Simulation summary

When TaNbRh2In intermetallic (Cmcm, No. 63) is calculated with LDA (remark: doubtful: it includes the strain energy of another functional's geometry), the formation energy is -0.36 eV atom⁻¹.
When cadmium diarsenide (I4122, No. 98) (ε_[110] = -0.75%, uniaxial) is calculated with PET-OMat-S (machine-learned potential), the wavenumber of the lowest-lying optical phonon at the Brillouin zone centre (negative if imaginary) is 45.59 cm-1.
When rock salt vanadium carbide (Fm-3m, No. 225) is calculated with HSE06, the DOS within ~0.4 eV of EF is 0.407 states/eV per atom and the maximum phonon frequency at Γ (simulation cell) is 667.9 cm-1.
When vanadium(III) oxychloride (Pmmn, No. 59) is calculated with r2SCAN+D3(BJ), the unit-cell parameter a is 3.320 Å, the unit-cell parameter b is 3.739 Å, the c is 7.889 Å, the ρ is 3.472 g cm⁻³, the average nearest-neighbor distance is 2.094 Å and the average distance from V to its 4 nearest neighbors is 2.022 Å. Experimentally, VOCl (Pmmn) has a = 3.78, b = 3.3, c = 7.91 Å (orthorhombic layered oxyhalide (FeOCl type), on the paper's own axes) and a density of 3.45 g/cm³ (X-ray density).